According to r2SCAN+D4, monoclinic Ba2ClCsS4Sn (P21/c) has a mean atomic volume of 31 Å3/atom. Experiment gives it a volume of 30.44 Å³/atom (153 K, diffraction).
At the PET-OMat (a learned potential that was trained on PBE), at its own relaxed structure and not DFT's level, rhombohedral Bi2Se3 (R-3m) shows a mean atomic volume of 32 Å3/atom. In the lab, it shows a volume of 28.38 Å³/atom (diffraction).
According to DFT-PBE, L21 AlHfNi2 has a mean atomic volume of 14 Å3/atom.
At the PBE+D3 level, cubic CaO3Ti (Pm-3m) shows a unit-cell edge length a of 3.856 Å. Measurements on it find a = 3.85 Å (cubic perovskite, pseudocubic).
At the DFT-HSE06 level, 2H-S2Sn shows a formation enthalpy of -0.4 eV per atom. Experiment gives it a formation enthalpy of -150 kJ/mol (298 K, thermochemical tables).
According to r2SCAN+D3, orthorhombic Bi2PbS4 (Pnma) has a calculated band gap of 1.2 eV.
At the LAK level, Cr3Si-type AlNb3 shows a unit-cell edge length a of 5.254 Å. Measurements on it find a = 5.18 Å (A15, metastable, argon jet quenched from 1940 C).
At the PBE+D3 level, Ba2V4Te3O18 (C2/c) shows a mean atomic volume of 15 Å3/atom. Measurements on Ba2V4Te3O18 (C2/c) find a volume of 15.09 Å³/atom (293 K, diffraction).
At the RPBE level, InTe-II shows a unit-cell edge length a of 6.374 Å. Experimentally, InTe (Fm-3m) has a = 6.154 Å.
According to BLYP, GdAg2 (I4/mmm) (remark: in its own antiferromagnetic order) has a total magnetic moment per atom of 0.0 Bohr magnetons per atom.
At the r2SCAN+D3 level, beta-pyrochlore CsO6Os2 shows a formation enthalpy of -1.4 eV per atom.
According to MS2, V2AlC MAX phase (P63/mmc) has a K_0 of 185 GPa. Measurements on it find a bulk modulus of 201 GPa (powder, synchrotron X-ray diffraction in diamond-anvil cell).
At the vdW-DF3-opt2 level, Ni shows a modulus of elasticity in shear (isotropic) of 99.5 GPa, a tensile modulus (isotropic) of 258 GPa, an effective isotropic Poisson ratio of 0.296, an elastic stiffness c11 of 294 GPa, an elastic stiffness c12 of 169 GPa and an elastic stiffness c13 of 169 GPa. In experiments on Ni (Fm-3m), the shear modulus is 80 GPa, the Young's modulus is 199.5 GPa (293 K, unmagnetised, soft), the Poisson's ratio is 0.31 (293 K), the C11 is 246.5 GPa (fcc) and the C12 is 147 GPa (single crystal, bulk value, ultrasonic).
According to optB86b-vdW, GdAs (Fm-3m) has a mean atomic volume of 25 Å3/atom. In experiments on it, the volume is 25.08 Å³/atom (diffraction).
At the r2SCAN+rVV10 level, Bi2ZnB2O7 (Pba2) shows a mean atomic volume of 12 Å3/atom. Experiment gives Bi2ZnB2O7 (Pba2) a volume of 12.13 Å³/atom (293 K, diffraction).
According to OFR2, TaV2 Laves phase (Fd-3m) has a modulus of elasticity in shear (isotropic) of 34.0 GPa, a tensile modulus (isotropic) of 96.7 GPa, an effective isotropic Poisson ratio of 0.424, an elastic stiffness c11 of 268 GPa, an elastic stiffness c12 of 184 GPa and an elastic stiffness c13 of 184 GPa. Measurements on it find a shear modulus of 47.8 GPa (10 K, resonant ultrasound spectroscopy) and a Poisson's ratio of 0.375 (300 K, resonant ultrasound spectroscopy). Measurements on TaV2 (alloy, Im-3m) find a Young's modulus of 143.8 GPa (295 K, resonant ultrasound spectroscopy).
According to r2SCAN+D3, nichromite (Cr2NiO4) (remark: D3 may have made this false) has a formation enthalpy of -2.1 eV per atom. In experiments on it, the formation enthalpy is -1375.7 kJ/mol (cubic, 298 K).
At the mBJ level, tetragonal Ba3ClInS4 (I4/mcm) (geometry from r2SCAN plus rVV10 nonlocal correlation) shows a calculated band gap of 3.7 eV.
At the MS2 level, Cu shows a mean atomic volume of 11 Å3/atom. When it is measured, the volume is 11.83 Å³/atom (diffraction).
At the an optimally tuned hybrid with spin-orbit coupling level, hexagonal CaOSZn (P63mc) (geometry: r2SCAN) shows a calculated smallest direct band-gap energy E_g,dir of 4.92 eV. As measured, it has a band gap of 4.27 eV (powder, diffuse reflectance).
At the optB88-vdW level, MoSi2-type CuHf2 (I4/mmm) shows a formation enthalpy of -0.2 eV per atom.
According to HSE06+D3, ClNa has a maximum Gamma-point phonon wavenumber with the LO-TO correction of 275 cm⁻¹ and a zone-centre longitudinal optic mode frequency of 275 cm⁻¹. As measured, it has a zone-centre LO phonon of 259 cm⁻¹.
At the revTPSS level, CaC2 (I4/mmm) shows a calculated band gap of 1.4 eV.
At the BEEF-vdW level, monoclinic Li2SO4·H2O (P21) shows a unit-cell edge length a of 5.555 Å, a unit-cell edge length b of 4.957 Å, a cell parameter along the c axis of 8.292 Å and a unit cell parameter beta of 107.63 °. In the lab, it shows a = 5.448, b = 4.834, c = 8.141 Å (single crystal, 90 K, single-crystal X-ray diffraction, on the paper's own axes).
According to revPBE, orthorhombic LaPt (Cmcm) has a formation enthalpy of -1.2 eV per atom. Experiment gives LaPt (Cmcm) a formation enthalpy of -199 kJ/mol (298 K, high temperature calorimetry).
At the r2SCAN+D4 level, filled skutterudite P12PrRu4 (remark: 4f moments left out) shows a total magnetic moment per atom of 0.0 Bohr magnetons per atom.
At the optB86b-vdW level, orthorhombic In4Te3 (Pnnm) shows a mean atomic volume of 32 Å3/atom. Experiment gives In4Te3 (Pnnm) a volume of 31.62 Å³/atom (diffraction).
At the PBE, Reuss's bound, as under hydrostatic pressure level, hexagonal B4Re (P63/mmc) shows a K_0 of 301 GPa.
At the revPBE level, post-perovskite CaO3Pt shows a mean atomic volume of 12 Å3/atom. Measurements on it find a volume of 11.40 Å³/atom (diffraction).
According to PBE0, 1T-NiTe2 has a formation enthalpy of -0.3 eV per atom. As measured, it has a formation enthalpy of -21 kcal/mol (298 K).
At the r2SCAN0 level, BaZnF4 (Cmc21) shows a calculated smallest direct band-gap energy E_g,dir of 8.42 eV.
According to vdW-DF-cx, Tl2TeI6 (P21/c) has a mean atomic volume of 39 Å3/atom. Experiment gives Tl2TeI6 (P21/c) a volume of 40.12 Å³/atom (diffraction).